With DFT-r2SCAN, we obtain for Hf₃NbO₈ (space group Pm-3m) a lattice constant a of 5.021 Å, a density of 9.922 g/cm³, a mean distance to the nearest neighbour of 2.172 Å, a shortest distance from Hf to its first shell of neighbours of 2.175 Å and a longest distance from Hf to its first shell of neighbours of 2.175 Å.

With r2SCAN+rVV10, we obtain for MgZn₂O₃ (space group Cm) a calculated smallest direct gap of 1.779 eV. When MgZn2O3 (alloy, P63mc) is measured, the band gap is 3.99 eV (film, optical transmission).

Calculations on Li₂HOI (space group Pnma) with PBE0@PBE yield a calculated band gap of 6.07 eV.

With DFT-PBE, we obtain for YInGa₂O₆ (space group Cm) a shortest distance from Ga to its first shell of neighbours of 1.856 Å and a longest distance from Ga to its first shell of neighbours of 2.181 Å.

Calculations on Sr₂LuMn₃O₇ (space group Pmmm) with PBE+U yield a net moment of 1.00 μB/atom.

Calculations on BaV₃O₆ (space group R3m) with PBE+U yield an energy of formation of -2.24 eV/atom.

Calculations on Zn₄SiGe₃N₈ (space group P1) (+2.4% axial strain in the [010] direction) with r2SCAN+D3(BJ) yield a hole mass (harmonic mean over directions) of 0.985 m_e, an energy relative to the unstrained cell of 4.078 meV/atom and a uniaxial stress, positive in tension of 4.772 GPa.

Calculations on SnGe₉Si₆ (space group P3m1) with PET-MAD-S 1.6 (machine-learned potential) yield a shear modulus (Hill average) of 42.09 GPa, a Young's modulus (Hill average) of 105.5 GPa, an elastic constant C11 of 130.9 GPa, an elastic constant C12 of 46.09 GPa, an elastic constant C13 of 33.66 GPa and an elastic constant C33 of 152.3 GPa.

Calculations on Zn₈S₂Se₃Te₃ (space group Pm) (-1.5% equibiaxial strain in (001)) with DFT-PBE yield a longest distance from S to its first shell of neighbours of 2.418 Å and a strain normal to the (001) plane of 0.857 %.

With DFT-r2SCAN, we obtain for AuIn₂Sn₂Sb (space group R3m) (+2.4% equibiaxial strain in (0001)) a lattice constant a of 4.630 Å, a lattice constant c of 27.45 Å, a density of 7.682 g/cm³, a mean distance to the nearest neighbour of 2.900 Å, a shortest distance from Sn to its first shell of neighbours of 2.826 Å and a strain normal to the (0001) plane of -2.623 %.

With PET-MAD-S 1.6 (machine-learned potential), we obtain for Ga₃PAs₂ (space group P3m1) (in the In₃PAs₂ lattice) a shear modulus (Hill average) of 31.89 GPa, a Young's modulus (Hill average) of 66.97 GPa, an elastic constant C11 of 68.82 GPa, an elastic constant C12 of 4.15 GPa, an elastic constant C13 of 1.44 GPa and an elastic constant C33 of 71.55 GPa.

Calculations on PbSrZr₂O₆ (space group P4mm) with DFT-PBE yield a lowest optical phonon at the zone centre (negative if imaginary) of -70.13 cm⁻¹, a mean electronic relative permittivity of 5.279, a long-wavelength refractive index (mean over directions) of 2.298 and a birefringence (extraordinary less ordinary index) of -0.079.

Calculations on PbZnSSe (space group R3m) (in the PbSnSSe lattice) with DFT-PBEsol yield a mean distance to the nearest neighbour of 2.649 Å and a mean distance from the Zn site to its 6 nearest neighbours of 2.886 Å.

Calculations on Ge₄SnSiN₈ (space group R3m) (+1% equibiaxial strain in (0001)) with DFT-PBEsol yield a mean electron mass of 0.46 m_e.

Calculations on LiAuTe (space group Cmcm) with PET-OMat-S (machine-learned potential) (remark: doubtful: it relaxed to a cell whose proportions differ from the given one's by over 8%) yield a volume of 24.7 Å³/atom.

Calculations on InSc₂N₃ (space group C2/m) with DFT-PBE yield a calculated band gap of 1.53 eV.

With DFT-PBE, we obtain for WSeO₆ (space group P4mm) an energy of formation of -1.06 eV/atom.

With DFT-PBEsol, we obtain for Na₃SbAs₂Cl₂ (space group Fmm2) (3 GPa) a density of states within about 0.2 eV of the Fermi level of 0.356 states/eV per atom.

Calculations on divanadium pentasulfide (space group Cmmm) (1 GPa) with DFT (LDA) yield a net moment of 0.00 μB/atom.

Calculations on Ge3C (space group P63mc) with GFN1-xTB (tight binding) yield a lowest optical phonon at the zone centre (negative if imaginary) of 42.37 cm⁻¹.

With AM05, we obtain for Mg₂Mn₂N (space group P4/mmm) (remark: doubtful: it includes the strain energy of another functional's geometry) an energy of formation of 0.02 eV/atom.

With EAM (force field), we obtain for Co₂Pd₂Ni (space group R3m) a bulk modulus of 170 GPa.

Calculations on cubic strontium hafnate (space group Pm-3m) with SevenNet-l3i5 (machine-learned potential) yield an energy relative to the I4/mcm structure of 25.90 meV/atom.

Calculations on NbSi₂C₃ (space group I-4m2) (-1% axial strain in the [001] direction) with PET-OMat-S (machine-learned potential) yield an energy relative to the unstrained cell of 0.815 meV/atom and a uniaxial stress, positive in tension of -2.247 GPa.

With HSE06@PBE, we obtain for Ba2LaAg5O6 (space group C2/m) a calculated band gap of 2.02 eV.

With SCAN, we obtain for SrAg₄PBi (space group R3m) a density of states within about 0.2 eV of the Fermi level of 0.177 states/eV per atom.

With AM05, we obtain for B₄PN₃ (space group P-43m) an energy of formation of -0.77 eV/atom.

With MACE-MPA-0 (machine-learned potential), we obtain for Zn2YNbO6 (space group Cc) a volume of 13.5 Å³/atom.

With DFT-r2SCAN, we obtain for Cd₂SbCl (space group R-3m) (in the Cd₂AsCl lattice) a density of states within about 0.2 eV of the Fermi level of 0.246 states/eV per atom and a mean Fermi velocity of 7.381 10⁵ m/s.

Calculations on ceria (CeO2) (space group Fm-3m) (+3% shear strain between [110] and [001]) with RPBE yield an energy relative to the unstrained cell of 1.642 meV/atom and a shear stress of 1.231 GPa.

With DFT (LDA), we obtain for TiZrGe2 (space group P-6m2) a volume of 17.1 Å³/atom.

Calculations on TaWS₂Se₂ (space group P3m1) with DFT-PBE (remark: doubtful: it includes the strain energy of another functional's geometry) yield an energy of formation of -0.81 eV/atom.